Compound & Space group & expt. & Method & Remark & Formation energy per atom [eV atom⁻¹] \\
\hline
BiCu$_{2}$Sn & Pmmn & - & PET-OMat-S (machine-learned potential) & - & 0.16 \\
HfSiO4 & P2 & HfSiO4 (hafnon (zircon structure), I41/amd): formation enthalpy = -2050.6 kJ/mol (298 K, drop solution calorimetry) & PBE & - & -3.03 \\
MoPO5 & P4/n & - & r2SCAN & doubtful: it includes the strain energy of another functional's geometry & -2.29 \\
InPbTe2 & P4/mmm & - & PBEsol & - & -0.29 \\
Li$_{2}$MgPb & P6$_{3}$/mmc & - & r2SCAN & - & -0.29 \\
Hf$_{2}$Mo$_{3}$N$_{5}$ & R$\bar{3}$m & - & RPBE & doubtful: it includes the strain energy of another functional's geometry & -0.70 \\
ordered GaTe$_{0.25}$Se$_{0.5}$S$_{0.25}$ & P3m1 & - & r2SCAN+D3(BJ) & doubtful: it includes the strain energy of another functional's geometry & -0.62 \\
ordered Sr$_{0.5}$Ca$_{0.5}$NbO$_{3}$ & P4/mmm & - & r2SCAN & doubtful: it includes the strain energy of another functional's geometry & -3.08 \\
TaHfS3Se & P3m1 & - & PBE+D3(BJ) & - & -1.32 \\
Sc$_{3}$C$_{2}$F & P$\bar{3}$m1 & - & WC & - & -1.38 \\
zinc blende Si$_{0.5}$Ge$_{0.5}$ & F$\bar{4}$3m & - & WC & - & 0.02 \\
BaSnTi$_{2}$O$_{6}$ & Amm2 & - & RPBE & doubtful: it relaxed to a cell whose proportions differ from the given one's by over 8% & -2.52 \\
Pb$_{4}$Sn$_{2}$P$_{2}$O$_{13}$ & Imm2 & - & PBEsol & - & -1.55 \\
ordered Al$_{0.5}$In$_{0.5}$N & P4/mmm & - & PET-OMat-S (machine-learned potential) & - & -0.23 \\
ordered Cd$_{0.4}$Zn$_{0.6}$O & Imm2 & - & AM05 & - & -1.26 \\
Ga3P2Sb & P3m1 & - & r2SCAN+D3(BJ) & - & -0.33 \\
BaCaW2O8 & I-4 & - & PBEsol & - & -2.65 \\
ordered Sn$_{0.5}$Si$_{2.5}$Ge$_{2}$C & Cm & - & PBE & - & 0.25 \\
Ti3Hf5C4 & P3m1 & - & PET-OMat-S (machine-learned potential) & - & -0.62 \\
topaz-type Al$_{2}$GeO$_{4}$F$_{2}$ & - & - & r2SCAN & - & -3.04 \\
ScCd2AsO6 & P4/mmm & - & PW91 & doubtful: it includes the strain energy of another functional's geometry & -1.42 \\
HfTa2W2C5 & Imm2 & - & PBEsol & - & -0.42 \\
W6PtPd & P4/mmm & - & SevenNet-0 (machine-learned potential) & - & -0.04 \\
ZrSiO4 & P-4m2 & ZrSiO4 (I41/amd): formation enthalpy = -3.516 eV/atom (powder, 298 K, oxide melt solution calorimetry) & LAK & doubtful: it includes the strain energy of another functional's geometry & -2.80 \\
ordered In$_{0.4}$Ga$_{0.6}$N & R3m & - & LDA & doubtful: it includes the strain energy of another functional's geometry & -0.64 \\
Ge$_{2}$Sb$_{2}$Se$_{5}$ & Cm & - & PET-MAD-S 1.6 (machine-learned potential) & - & -0.18 \\
Li$_{6}$BiSbO$_{8}$ & P2 & - & PBE & - & -1.73 \\
Zr2PtNiSn2 & R3m & - & MACE-MPA-0 (machine-learned potential) & - & -0.84 \\
YSc2InN4 & I4/mmm & - & PBEsol & - & -1.37 \\
MnZn$_{3}$SeTe$_{3}$ & Amm2 & - & PET-OMat-S (machine-learned potential) & - & -0.45 \\
FeNi$_{3}$Si$_{2}$ & P$\bar{3}$m1 & - & SevenNet-0 (machine-learned potential) & - & -0.46 \\
TiNbGe$_{2}$Si$_{2}$ & F222 & - & PBEsol & - & -0.56 \\